crystal; space group; theory; result; experimental value
orthorhombic Pd₂Ga; Pnma; LAK; ΔHf -0.6 eV per atom; formation enthalpy -193 kJ/mol, or -0.667 eV per atom (give or take 0.021, by high-temperature direct synthesis calorimetry)
alpha-TiPt; -; optB88-vdW; ΔHf -1.0 eV per atom; -
orthorhombic LaAl; Cmcm; BEEF-vdW; "lattice constant a 9.510 Å; lattice constant b 7.762 Å; unit cell dimension c 5.771 Å"; -
tetragonal spinel lithium zinc niobate; -; PBE0; εs 16; static permittivity 15.6 (powder, microwave dielectric measurement)
cubic Laves phase GdPt₂; -; r²SCAN; total magnetic moment per atom 2.4 μ_B/atom; saturation moment per atom 2.26 μB
orthorhombic Cs₂HgCl₄ (cesium tetrachloromercurate); Pnma; r²SCAN+D4; "isotropic modulus of rigidity 3.78 GPa; polycrystalline Young's modulus E 10.2 GPa; polycrystalline Poisson's ratio ν 0.350; C11 34.3 GPa; C12 8.2 GPa; C13 6.9 GPa"; -
chalcopyrite MgSiP2; I-42d; HSE06; "lattice constant a 5.716 Å; unit cell dimension c 10.157 Å"; a = 5.718 Å (chalcopyrite, 298 K)
cubic LaTi₂Al₂₀; Fd3̄m; vdW-DF2; ΔHf -0.3 eV per atom; -